Calculated properties

ordered CsCl0.25Br0.75 (#221) was studied in PET-MAD-S 1.6 (machine-learned potential), where its enthalpy of formation equals -2.15 eV per atom. KO2Cl (#63) was studied in r2SCAN meta-GGA, where its cell volume per atom equals 17.8 Å3/atom. Measurements on KO2Cl (Cmcm) find a volume of 18.07 Å³/atom (293 K, diffraction). Within DFT (PBEsol), CsC2O2 (#12) is found to have a theoretical VBM–CBM gap of 2.63 eV. MgAu3B (#221) was studied in DFT-LDA, where its enthalpy of formation equals -0.01 eV per atom. Ba2Er2O5 (#12) (+2.25% equibiaxial strain in (010)) was studied in r2SCAN meta-GGA, where its net magnetic moment μ equals 0.67 μB/atom. Within DFT (PBEsol), TaVWRu (#99) (ε_[110] = -3%, uniaxial) is found to have a theoretical VBM–CBM gap of 0.00 eV. ordered CdS0.6Se0.4 (#119) (ε_[001] = +1%, uniaxial) was studied in HSE06 hybrid DFT, where its theoretical VBM–CBM gap equals 1.72 eV. GaAlBP3 (Imm2) (on the lattice of GaAlBAs3) was studied in PBEsol+D3(BJ)-ATM (remark: without LO-TO splitting), where its highest Γ-point phonon frequency equals 584 cm⁻¹.